DFT results

- VCoGa₂ (No. 123): r2SCAN (remark: without LO-TO splitting) highest optical phonon frequency at Γ 286 cm^-1
- CaIrO3-type MgSiO₃, -1% uniaxial strain along [010]: SCAN+rVV10 E_strained − E_unstrained 1.174 meV per atom, uniaxial stress (tension positive) -4.267 GPa
- Ba₄SSe₃ (No. 166): PET-MAD-S 1.6 (machine-learned potential) c44 30.85 GPa, Poisson's ratio (Voigt–Reuss–Hill average) 0.247, v_L (polycrystal) 3.938 km/s, isotropic aggregate V_S 2.283 km/s, Debye temperature Θ_D from the average sound velocity 229.2 K
- Sr₂CaBN₃ (No. 123): r²SCANh calculated E_gap 1.76 eV
- Sr₂TaNbO₇ (No. 8), -4.5% biaxial strain in the (001) plane, other dimensions held: r2SCAN static dielectric constant 8.9
- ScHfPtZn (No. 99): AM05 volume per atom 17.5 Å³/atom
- Hf2SiO (P63/mmc): BEEF-vdW lowest q = 0 optical phonon frequency ν_opt (minus sign if imaginary) 58.64 cm^-1
- CoNi₂Cu (No. 123), on the lattice of CoPt2Cu: PBEsol (remark: without LO-TO splitting) highest optical phonon frequency at Γ 194 cm^-1
- Sc₂Te₃ (No. 167): HSE06 volume per atom 30.3 Å³/atom; vs expt.: Sc2Te3 (Fddd): volume 29.41 Å³/atom (298 K, diffraction)
- Ge3Pb3C2 (Cm): HSE06 formation enthalpy 0.77 eV/atom
- PbSnSSe (C2/m): N12-SX calculated E_gap 0.40 eV
- α-Zn2V2O7 (C2/c), -1% uniaxial strain along [001]: r²SCAN0 volume per atom 13.0 Å³/atom; vs expt.: unstrained Zn2V2O7 (C2/m): volume 12.71 Å³/atom (diffraction)
- MgCd₅S₆ (No. 8), -3.6% biaxial strain in the (010) plane: PBEsol volume per atom 23.5 Å³/atom
- Al₃InSnO₈ (No. 8): PBEsol static dielectric constant 9.7
- HfV₂N (No. 129): PBEsol volume per atom 12.5 Å³/atom
- AsOF (No. 4): HSE06+D3(BJ) calculated E_gap 5.39 eV